{"compound": "SrSiF", "space_group": "R-3m, No. 166", "method": "HISS", "computed smallest direct gap [eV]": 2.030}
{"compound": "Au2NiSn", "space_group": "P4/mmm", "method": "HSE06", "computed bandgap energy [eV]": 0.0}
{"compound": "ordered Ga0.75Al0.25Sb", "space_group": "P3m1, No. 156", "method": "PBEsol", "lowest optical-branch frequency at the BZ center (negative for an imaginary mode) [cm⁻¹]": 34.94, "mean phonon thermal conductivity κph at a temperature of 300 K [W m⁻¹ K⁻¹]": 23.91, "lattice thermal conductivity κ⊥ (normal to c) at room temperature [W m⁻¹ K⁻¹]": 25.09, "lattice contribution to the c-axis thermal conductivity at room temperature [W m⁻¹ K⁻¹]": 21.56, "average lattice thermal conductivity of the isotopically pure crystal at room temperature [W m⁻¹ K⁻¹]": 24.37}
{"compound": "GaCuHf4C2", "space_group": "P-6m2, No. 187", "method": "SCAN", "DOS within ~0.2 eV of EF [states/eV per atom]": 0.459}
{"compound": "K2RbCsBr4", "space_group": "P2/m, No. 10", "method": "r2SCAN", "static εr": 5}
{"compound": "BeMg3S3Se", "space_group": "R3m", "method": "r2SCAN+D3(BJ)-ATM", "mean high-frequency relative permittivity": 4.172, "directionally averaged long-wavelength refractive index": 2.043, "signed birefringence (nε − nω)": -0.020}
{"compound": "TiAsH", "space_group": "F-43m, No. 216", "method": "TM", "computed bandgap energy [eV]": 0.0}
{"compound": "hexagonal barium fluoride", "method": "optB88-vdW", "volume per atom [Å³ per atom]": 17, "measured": "BaF2 (Fm-3m): volume 19.86 Å³/atom (diffraction)"}
{"compound": "Sn2ZnCdAs4", "space_group": "I-4, No. 82", "method": "r2SCAN", "remark": "without LO-TO splitting", "highest phonon wavenumber at q = 0 (without LO–TO splitting) [cm⁻¹]": 232}
{"compound": "Al4Sr", "space_group": "I4/mmm, No. 139", "method": "PET-OMAD-S (machine-learned potential)", "Voigt–Reuss–Hill shear modulus [GPa]": 13.17, "isotropic Young's modulus in the Voigt–Reuss–Hill (VRH) scheme [GPa]": 36.40, "stiffness matrix element C11 [GPa]": 71.11, "stiffness matrix element C12 [GPa]": 41.65, "stiffness matrix element C13 [GPa]": 33.88, "stiffness matrix element C33 [GPa]": 106.0}
{"compound": "RbO", "space_group": "Immm, No. 71", "system": "at the lattice parameters of CsO", "method": "PBEsol", "CBM effective mass [m₀]": 0.76}
{"compound": "AlHgSBr", "space_group": "P3m1, No. 156", "method": "vdW-DF3-opt2", "reciprocal of the direction-averaged inverse hole effective mass [m₀]": 0.626}
{"compound": "FeInBaF6", "space_group": "P3m1, No. 156", "method": "r2SCAN", "volume per atom [Å³ per atom]": 15}
{"compound": "Mg2SiGeO6", "space_group": "C2/m, No. 12", "method": "HSE06", "mean separation ⟨d⟩ between silicon and its 6 closest neighbors [Å]": 1.809, "mean separation ⟨d⟩ between germanium and its 6 closest neighbors [Å]": 1.889}
{"compound": "Nb3Ru", "space_group": "Immm", "method": "PBEsol", "lowest optical-branch frequency at the BZ center (negative for an imaginary mode) [cm⁻¹]": 152.2}
{"compound": "SbAu3", "space_group": "Pmmn, No. 59", "method": "PET-OMat-S (machine-learned potential)", "volume per atom [Å³ per atom]": 20}
{"compound": "GeSiS2Se2", "space_group": "C2, No. 5", "method": "PBEsol", "remark": "without LO-TO splitting", "highest phonon wavenumber at q = 0 (without LO–TO splitting) [cm⁻¹]": 513}
{"compound": "Ta3ZrSi4Te4", "space_group": "I4mm, No. 107", "system": "(001)-plane biaxial strain: +2.4%, cell clamped out of plane", "method": "rVV10", "DOS within ~0.4 eV of EF [states/eV per atom]": 0.402, "total energy per atom referenced to zero strain [meV/atom]": 15.69, "mean in-plane normal stress in the tension-positive convention [GPa]": 4.452}
{"compound": "YLiCl4", "space_group": "C2/m, No. 12", "system": "uniaxial strain ε = +2% along [010]", "method": "HSE06+D3", "lowest optical-branch frequency at the BZ center (negative for an imaginary mode) [cm⁻¹]": 68.86}
{"compound": "ZnSb2Se", "space_group": "R3m, No. 160", "method": "PET-OMAD-S+D3(BJ) (machine-learned potential)", "stiffness matrix element C44 [GPa]": 15.10, "ν_VRH": 0.306}
{"compound": "Ga3Sc2La", "space_group": "P4/mmm, No. 123", "method": "r2SCAN", "heat of formation [eV/atom]": -0.6}
{"compound": "ordered Mg0.5Zn0.5Se", "space_group": "I-42d, No. 122", "method": "HSE06", "volume per atom [Å³ per atom]": 25}
{"compound": "Ni4AuPdRh2Ge4", "space_group": "I4mm, No. 107", "system": "biaxially strained by -0.8% in the (001) plane", "method": "BLYP", "DOS within ~0.4 eV of EF [states/eV per atom]": 0.306}
{"compound": "Cs2CaClI3", "space_group": "Immm", "method": "HSE06", "computed bandgap energy [eV]": 5.1}